Simulation summary

| formula | symmetry | functional | remark | result | experiment |
|---|---|---|---|---|---|
| BiCd2O2(PO4) | Cmc21, orthorhombic | r²SCAN | - | average net Bader charge per Bi atom 1.92 e; average net Bader charge per Cd atom 1.39 e; average net Bader charge per P atom 3.84 e; average net Bader charge per O atom -1.42 e | - |
| YAu2Al3 | C2/m, monoclinic | r²SCAN | - | worst-axis resistivity scaling figure of merit ρ0 × λ 38.7 ×10⁻¹⁶ Ω m² | - |
| Pd3Ag2Zn | Cmmm, orthorhombic | r²SCAN | - | lightness (L*) 82; CIE a* -1; CIELAB b* 4; colour coordinate C* (CIELAB) 5 | - |
| Co2TaTe3 | P21/m, monoclinic | r2SCAN+rVV10 | - | mean Co Bader volume 12.8 Å3; mean Ta Bader volume 14.7 Å3; mean Te Bader volume 32.4 Å3 | - |
| KLaMnWO6 | P21, monoclinic | r2SCAN+U | - | net magnetic moment μ 0.00 μB/atom | - |
| Zr2CTe | R3m, rhombohedral | r²SCAN | - | reflectivity at 450 nm 39 %; reflectivity at 550 nm 41 %; reflectivity at 633 nm 44 %; reflectivity at 650 nm 45 % | - |
| KCaRuCl6 | P-31c | r2SCAN+rVV10 shifted to the HSE06 gap | - | n(E ⊥ c) at 589 nm 1.84; n (E ∥ c, λ = 589 nm) 1.81 | - |
| TlSmGeBr6 | P312 | r2SCAN+rVV10 | - | me* in the ab plane 1.5 m₀; conduction-band effective mass along c 0.94 m₀ | - |
| Al2CrS4 | I-4, tetragonal | r²SCAN | - | 11 component of the elastic stiffness tensor in Voigt notation 75.6 GPa; 12 component of the elastic stiffness tensor in Voigt notation 30.0 GPa; 13 component of the elastic stiffness tensor in Voigt notation 36.2 GPa; 33 component of the elastic stiffness tensor in Voigt notation 47.4 GPa; 44 component of the elastic stiffness tensor in Voigt notation 29.3 GPa; 66 component of the elastic stiffness tensor in Voigt notation 24.0 GPa | - |
| Mn3Pt4Au | Pmmm, orthorhombic | r²SCAN | metallic, and in good metals electrons carry most of the heat | bulk/shear modulus ratio 2.31; longitudinal wave speed cL 4.34 km/s; speed of sound (transverse waves) 2.27 km/s; Debye sound velocity vD 2.54 km/s; T_Debye 306 K; κ_min 0.81 W/m-K | - |
| C9H10N2 | P21 | r²SCAN | - | Eg (r2SCAN, no SOC) 4.18 eV | - |
| Ca2ScSbO6 | P21/c | r²SCAN | - | bulk modulus B 163 GPa | - |
| Na3CoCr3O8 | R-3m, rhombohedral | r2SCAN+U | - | DOS effective mass md* of the conduction band 2.5 m₀; effective density of states in the conduction band at room temperature 9.9e+19 per cm³; spacing of the two lowest conduction bands in the spin channel of the CBM 0.18 eV; hole eff. mass 4.5 m₀; density of states effective mass of holes 5.1 m₀; NV (300 K) 2.9e+20 per cm³ | - |
| VFePd4 | P4/mmm, tetragonal | r²SCAN | - | DOS at the Fermi level 0.71 per eV per atom | - |
| La3Cu2Au3 | Cmcm, orthorhombic | r²SCAN | - | occupation n_5d per La atom 2.3; lanthanum 5d band centre (filled states only, Fermi level at zero) -2.36 eV; occupation n_4f per La atom 0.2; lanthanum 4f band centre (filled states only, Fermi level at zero) -2.23 eV; occupation n_3d per Cu atom 9.7; copper 3d band centre (filled states only, Fermi level at zero) -2.87 eV | - |
| LaScMg2 | P4/mmm | r²SCAN | - | Sc quadrupolar coupling magnitude 6.88 MHz; highest pure quadrupole resonance frequency of scandium 1.47 MHz; Vzz(Mg) -0.28 ×10²¹ V/m²; asymmetry parameter η of the Mg EFG tensor 0.00; Mg quadrupolar coupling magnitude 1.36 MHz; highest pure quadrupole resonance frequency of magnesium 0.407 MHz | - |
| Ta3VRu | C2/m | r²SCAN | - | computed electronic band gap 0.00 eV | - |
| Ti2CAs | R3m, rhombohedral | r²SCAN | - | Vzz(C) 0.15 ×10²¹ V/m²; asymmetry parameter η of the C EFG tensor 0.00; Vzz(As) -13.2 ×10²¹ V/m²; asymmetry parameter η of the As EFG tensor 0.00; As quadrupolar coupling magnitude 99.5 MHz; highest pure quadrupole resonance frequency of arsenic 49.8 MHz | - |
| RbK3In2Br6 | C2/m | r2SCAN+rVV10 shifted to the HSE06 gap | - | threshold energy for direct absorption of 1 per micrometer 3.86 eV; computed absorption edge offset above Eg 0.04 eV; threshold energy for direct absorption of 10 per micrometer 4.25 eV; direct optical absorption coefficient α at λ = 589 nm 0.00 per μm; ideal solar conversion efficiency of a 0.5 micron thick PV cell without phonon-assisted absorption 0.2 % | - |
| Sc2Mg2Pt3 | R-3m | r²SCAN | - | electronic density of states N(EF) with SO coupling 0.51 per eV per atom; E_coh (SOC) 4.89 eV per atom | - |
| CeU3O8 | Cmmm, orthorhombic | r2SCAN+U | - | Js 0.43 T; spin polarization at EF 100 % | - |
| Zr2Te3 | C2/m, monoclinic | r2SCAN+rVV10 | - | lightness (L*) 62; CIE a* 5; CIELAB b* 3; colour coordinate C* (CIELAB) 6 | - |
| PtSi64 | R-3m | r²SCAN | - | DOS effective mass md* of the conduction band 1.6 m₀; effective density of states in the conduction band at room temperature 5.1e+19 per cm³; CB1–CB2 separation 0.00 eV; hole eff. mass 0.34 m₀; density of states effective mass of holes 1.3 m₀; NV (300 K) 3.6e+19 per cm³ | - |
| CaLaAu2Sb2 | P63/mmc | r2SCAN+rVV10 | - | worst-axis resistivity scaling figure of merit ρ0 × λ 44.7 ×10⁻¹⁶ Ω m² | - |
| BaMgMnTe3 | Cmcm, orthorhombic | r2SCAN+rVV10 shifted to the HSE06 gap | - | long-wavelength refractive index 2.67; ε∞ 7.12; optical constant n at 589 nm 2.97; birefringence in the long-wavelength limit 0.078; birefringence at 589 nm 0.140; threshold energy for direct absorption of 1 per micrometer 2.45 eV | - |
| Rb3ScCr2Se6 | C2/m, monoclinic | r2SCAN+rVV10 | - | site-averaged Cr spin moment (incl. induced contributions) 3 μ_B | - |
| Li3NpV2Se6 | P-1, triclinic | r²SCAN | - | hull distance 0.0 meV atom⁻¹; cohesion energy 4.17 eV per atom; mass per unit volume 5.67 g/cm3; ΔEf with SOC -1.364 eV per atom | - |
| vacancy-ordered double perovskite cesium hafnium bromide | Fm-3m, cubic | r2SCAN+rVV10 | - | average net Bader charge per Cs atom 0.86 e; average net Bader charge per Hf atom 2.33 e; average net Bader charge per Br atom -0.67 e | - |
| copper selenite (CuSeO3) | P-1, triclinic | HSE06 | - | size of the largest magnetic moment inside any copper atomic sphere 0.77 μ_B | CuSeO3 (monoclinic, P21/c): ordered moment 0.46 μB (for Cu, 1.5 K, neutron diffraction) |
| Y2MnIr4Si3 | P-4m2, tetragonal | r²SCAN | - | DOS at the Fermi level 0.45 per eV per atom | - |
| B2 VRu | - | r²SCAN | - | V local moment 0.93 μ_B; Ru local moment -0.22 μ_B | - |
| Na3LiCe2S6 | C2/m, monoclinic | r²SCAN | - | E_f -1.79 eV per atom | - |